{"formula": "CrInTl2F6", "sg": "Fm-3m, No. 225", "xc": "DFT (r2SCAN)", "maximum spin magnetic moment on a single atom [μ_B]": 2.900}
{"formula": "AlFeLa2O6", "sg": "P4/mmm, No. 123", "xc": "DFT (r2SCAN)", "remark": "doubtful", "maximum spin magnetic moment on a single atom [μ_B]": 4.118}
{"formula": "rock-salt TbSe", "sg": "Fm-3m, No. 225", "measured": "ordered moment = 7.5 μB (for Tb, 4.2 K)", "xc": "hybrid DFT (HSE06)", "maximum spin magnetic moment on a single atom [μ_B]": 5.923}
{"formula": "VMg2O4", "sg": "Fd-3m, No. 227", "case": "spins alternating (001) planes", "xc": "DFT (r2SCAN)", "maximum spin magnetic moment on a single atom [μ_B]": 0.994, "energy relative to the solution obtained from ferromagnetic initial spins [meV per V atom]": 32.76}
{"formula": "FeCoAg2F7", "sg": "Ima2, No. 46", "xc": "DFT (r2SCAN)", "maximum spin magnetic moment on a single atom [μ_B]": 4.250}
{"formula": "ordered Hf0.5Ti0.5VO4", "sg": "Imm2, No. 44", "xc": "hybrid DFT (HSE06)", "maximum spin magnetic moment on a single atom [μ_B]": 0.788}
{"formula": "MnCrO4", "sg": "P2_1/m, No. 11", "case": "+1.6% uniaxial strain along [001], other dimensions held", "xc": "DFT-PBEsol", "maximum spin magnetic moment on a single atom [μ_B]": 2.802, "strain energy per atom [meV/atom]": 1.665, "longitudinal stress in uniaxial tension (+) or compression (−) [GPa]": 4.109}
{"formula": "VCl3", "case": "2D sheet", "xc": "DFT (LDA)", "remark": "not the ground state", "maximum spin magnetic moment on a single atom [μ_B]": 1.717}
{"formula": "Fe2NaRb2F7", "sg": "I4/mmm, No. 139", "xc": "DFT (r2SCAN)", "maximum spin magnetic moment on a single atom [μ_B]": 3.660}
{"formula": "RuTiBa2O6", "sg": "P4/mmm, No. 123", "case": "-0.5% biaxial strain in the (001) plane", "xc": "DFT-PBE", "remark": "doubtful", "maximum spin magnetic moment on a single atom [μ_B]": 0.392}
{"formula": "Mn3CdS4", "sg": "P-3m1, No. 164", "case": "at 1.5 GPa", "xc": "DFT-PBEsol", "maximum spin magnetic moment on a single atom [μ_B]": 4.273}
{"formula": "NiIn2F4", "sg": "I4/mmm, No. 139", "xc": "DFT (r2SCAN)", "remark": "not the ground state", "maximum spin magnetic moment on a single atom [μ_B]": 1.718}
{"formula": "ZrFeCsF7", "sg": "Cmcm, No. 63", "xc": "PBE+U", "maximum spin magnetic moment on a single atom [μ_B]": 3.800}
{"formula": "Mn4LaBa2O8", "sg": "Cmmm, No. 65", "xc": "PBE+U", "maximum spin magnetic moment on a single atom [μ_B]": 4.420}
{"formula": "NiPS3", "sg": "C2/m, No. 12", "measured": "ordered moment = 1.05 μB (monoclinic layered honeycomb, for Ni, quoted from earlier experiment)", "xc": "DFT-PBE", "maximum spin magnetic moment on a single atom [μ_B]": 1.146}
{"formula": "VCsAs2O8", "sg": "C2/m, No. 12", "xc": "DFT (r2SCAN)", "maximum spin magnetic moment on a single atom [μ_B]": 0.000}
{"formula": "Cr2LiTe2O10", "sg": "C2/m, No. 12", "xc": "DFT (r2SCAN)", "maximum spin magnetic moment on a single atom [μ_B]": 2.600}
{"formula": "Sr5V2InO10", "sg": "I4/mmm", "xc": "PBE+U", "maximum spin magnetic moment on a single atom [μ_B]": 1.470}
{"formula": "HfNbTi2O8", "sg": "Cmm2", "case": "+4.5% shear strain between [100] and [001]", "xc": "PBE+U", "maximum spin magnetic moment on a single atom [μ_B]": 0.000}
{"formula": "O3-type RuNaO2", "case": "-3% uniaxial strain along [0001]", "xc": "DFT-PBE", "maximum spin magnetic moment on a single atom [μ_B]": 0.819, "strain energy per atom [meV/atom]": 3.743, "longitudinal stress in uniaxial tension (+) or compression (−) [GPa]": -3.094}
{"formula": "Re2Cr2O9", "sg": "Fdd2, No. 43", "xc": "PBE+U", "maximum spin magnetic moment on a single atom [μ_B]": 2.920}
{"formula": "MnTa4P", "sg": "P4/mcc, No. 124", "xc": "DFT-PBE", "maximum spin magnetic moment on a single atom [μ_B]": 0.820}
{"formula": "Mn3VBa6O14", "sg": "Amm2, No. 38", "xc": "PBE+U", "maximum spin magnetic moment on a single atom [μ_B]": 3.690}
{"formula": "RbMoIn2F6", "sg": "Fm-3m", "xc": "DFT-PBEsol", "maximum spin magnetic moment on a single atom [μ_B]": 2.477}